Simulation summary

When the (100) surface of SrTaIr (P4/nmm) (6.8 Å film) is calculated with DFT-r2SCAN, the surface energy per unit area is 1.49 J m-2.
We ran MACE-MPA-0 (machine-learned potential) on WCu5PtNi (I4mm) and found that its shear modulus (VRH average) is 58.70 GPa, its polycrystalline Young's modulus (Hill) is 158.8 GPa, its maximum zone-centre phonon frequency ω_max of the modelled cell is 234.1 1/cm, its formation energy referenced to the P4/mmm phases of WPt6Ni and WCu6Ni is -11.41 meV per atom, its Poisson's ratio νH in the Hill approximation is 0.352 and its polycrystalline longitudinal elastic wave velocity vl is 4.599 km s⁻¹.
When a La_{Ba} center in Cu4BaO4 (P4/nbm) (1 in 4) is calculated with DFT-PBEsol, the N(E) within ~0.4 eV of EF is 0.720 states/eV per atom, the net spin magnetisation per cell is 0.000 μ_B and the largest on-site spin moment is 0.000 μ_B.
We ran DFT-r2SCAN on Al8CuRu3 (Immm) and found that its average volume per atom is 13.8 Å³ per atom.
When a 2D slab of ZrSe2I2 (C2/m) (4 layers) is calculated with r²SCAN+D3(BJ), the ionisation energy is 5.94 eV.
When a neutral Mg vacancy in Mg4AlNbO8 (F-43m) (56-atom cell, from the pure elements) is calculated with DFT-HSE06 (remark: doubtful: it includes the strain energy of another functional's geometry), the E_f is 8.94 eV.
We ran DFT-HSE06 on a film with its surfaces parallel to the (101) planes of Sc2Y2La (about 12 Å thick (on the ordered crystal's own axes), with Lu for the outermost Sc) and found that its calculated band gap Eg is 0.00 eV.
We ran DFT-HSE06 on Cd2MgO3 (Cc) and found that its calculated direct band gap is 2.008 eV.
When the (001) facet of WRh2O6 (P42/mnm) (4.5 Å film) is calculated with DFT-HSE06, the calculated band gap Eg is 1.40 eV.
We ran DFT-HSE06 on the (0001) facet of D019 PtCo3 (8.2 Å film) and found that its largest on-site spin moment is 2.281 μ_B.
We ran HSE12s on a 2D slab of Ga6Te3SeS2 (Cm) (1 layer) (remark: doubtful) and found that its ionisation energy is 5.73 eV.
When orthorhombic LaTiO3 (Pnma) is calculated with OFR2, the N(E) within ~0.4 eV of EF is 0.503 states/eV per atom.
When a V_{Sn}^{0} center in SnAg6Sb (P4/mmm) (32-atom cell) is calculated with SCAN+rVV10, the N(E) within ~0.4 eV of EF is 0.288 states/eV per atom.
We ran DFT-r2SCAN on BiAgF4 (P4/mmm) and found that its second-order elastic constant C44 is 16.95 GPa, its Poisson's ratio νH in the Hill approximation is 0.356, its polycrystalline longitudinal elastic wave velocity vl is 4.022 km s⁻¹, its vt (polycrystal) is 1.904 km s⁻¹ and its elastic Debye temperature θD is 257.6 K.
We ran r²SCAN+rVV10 on the (10-10) facet of Sn3Pb3S2Se4 (P-3m1) (7.3 Å film) and found that its ionisation energy is 5.08 eV.
When a Mo_{Ti} center (site 3 of 3) in Ir3Ti5 (P4/mmm) (1 in 20) is calculated with DFT-HSE06, the ΔE_sub is 1.36 eV.
In experiments on FeLaO3 (orthorhombic perovskite, Pnma), the ordered moment is 4.6 μB (for Fe). When FeLaO3 (Imma) is calculated with DFT-r2SCAN, the N(E) within ~0.4 eV of EF is 0.185 states/eV per atom, the spin polarisation of the electronic states near the Fermi level is -32.43 % and the largest on-site spin moment is 4.037 μ_B.
When a Re_{Nb} center in A15 AlNb3 (Pm-3n) (1 in 24) is calculated with HISS (remark: doubtful: the cell isn't fully relaxed), the N(E) within ~0.4 eV of EF is 0.778 states/eV per atom.
We ran r²SCAN+D3(BJ) on the (111) facet of vacancy-ordered double perovskite SnCs2Br6 (18.7 Å film) and found that its electron affinity χ is 4.60 eV.
When the (100) facet of InAg2Au3 (Pmmn) (9.6 Å film) is calculated with DFT-PBEsol, the work function φ is 4.87 eV.
When a Sc_{As}^{0} center (site 2 of 2) in Sc6As3SeS2 (C2/m) (36-atom cell, from the pure elements) is calculated with r²SCAN+SOC (remark: doubtful: it includes the strain energy of another functional's geometry), the E_f is 5.93 eV.
We ran EAM (force field) on Mo2Ta5 (C2/m) and found that its bulk modulus is 207 GPa.
When an Ag_{Hg} center (site 1 of 3) in wattersite (Hg5CrO6) (1 in 10) is calculated with DFT-PBEsol, the ΔE_sub is 0.65 eV.
When the (101) facet of SnAu2Sr3 (P4/mmm) (14.4 Å film) is calculated with DFT-r2SCAN, the calculated band gap Eg is 0.00 eV.
When the (110) facet of Heusler GaCo2Nb (8.3 Å film) is calculated with DFT-PBEsol, the average nearest-neighbor distance ⟨dNN⟩ is 2.449 Å, the film thickness t from the outermost nuclear positions is 6.436 Å and the smallest interatomic separation is 2.376 Å.
When Ti substituting for V in A15 V3Sn (Pm-3n) (1 in 24) is calculated with DFT-PBEsol, the N(E) within ~0.4 eV of EF is 1.364 states/eV per atom.
We ran r²SCAN+rVV10 on the (100) facet of AlFe2 (I4/mmm) (7.2 Å film) (remark: doubtful: it includes the strain energy of another functional's geometry) and found that its surface energy per unit area is 2.51 J m-2.
We ran DFT-r2SCAN on a Ru_{Cu} center in CuPN2 (I-42d) (10% Ru) and found that its net spin magnetisation per cell is 1 μ_B and its largest on-site spin moment is 0.627 μ_B.
We ran HSE03 on HfTaVC2 (R3m) and found that its N(E) within ~0.2 eV of EF is 0.406 states/eV per atom.
When a V_{C}^{0} center (site 2 of 3) in Si6C5Ge (C222) (72-atom cell) is calculated with DFT-r2SCAN, the mean radial displacement of the defect's first coordination shell (positive outward) is -0.004 Å and the max. displacement of host atoms is 0.249 Å.
When BAl4PSb4 (Cm) is calculated with MACE-MPA-0 (machine-learned potential), the average volume per atom is 25.5 Å³ per atom.
When a V_{N}^{0} center in HfSc2N2 (R-3m) (35-atom cell) is calculated with r²SCAN+SOC, the N(E) within ~0.4 eV of EF is 0.582 states/eV per atom.